compound & symmetry & system & theory & remark & result & experimental value \\
\hline
HfZnCuAl & F-43m & - & HSE06 hybrid DFT & - & minimum optical phonon frequency ω_min at the Γ point (imaginary modes negative) 137.2 cm⁻¹ & - \\
cadmium germanium phosphide chalcopyrite & - & uniaxial strain ∥ [001]: -1.5% & HSE06 hybrid DFT & - & calculated electronic band gap 1.67 eV & unstrained CdGeP2 (chalcopyrite, I-42d): band gap = 1.72 eV \\
Cs2RbMg3H9 & R-3m & - & DFT-LDA & - & volume 14.9 Å3/atom & - \\
GaSb & C2/m & - & DFT-LDA & - & volume 28.0 Å3/atom & - \\
PtRhAl2 & I-4m2 & on the lattice of PtNiAl2 & vdW-DF & - & calculated electronic band gap 0.00 eV & - \\
ordered In0.5Ga0.5N & R-3m & (10-10) plane strained biaxially by +0.8% & DFT (PBEsol) & - & calculated E_g (direct) 0.520 eV & In0.5Ga0.5N (alloy, wurtzite, P63mc): band gap = 1.75 eV (film, 295 K, optical absorption) \\
CdSn3Se4 & P4/mmm & - & AM05 & - & density of states within about 0.2 eV of the Fermi energy 0.120 states/eV per atom & - \\
ordered Mg0.5Zn0.5Te & P-4m2 & (001) plane strained biaxially by -0.75% & HSE06 hybrid DFT & - & calculated electronic band gap 2.62 eV & - \\
MnAlH6 & R-3 & - & HSE06 hybrid DFT & doubtful: it relaxed to a cell whose proportions differ from the given one's by over 8% & calculated electronic band gap 0.00 eV & - \\
zirconium disulfide (ZrS2) & R-3m & (0001) plane strained biaxially by -2% & MACE-MPA-0+D3(BJ) (machine-learned potential) & - & volume 21.8 Å3/atom & - \\
Ga7P4As2Sb & R3m & - & DFT (PBEsol) & without LO-TO splitting & highest-frequency Γ mode without LO–TO splitting 367 cm⁻¹ & - \\
Li2TlAlSe4 & I-4 & -3% (001) biaxial strain, out-of-plane dimension fixed & r2SCAN meta-GGA & - & minimum optical phonon frequency ω_min at the Γ point (imaginary modes negative) 55.31 cm⁻¹; ⟨ε_∞⟩ 5.978; zero-frequency electronic refractive index (directional average) 2.445 & - \\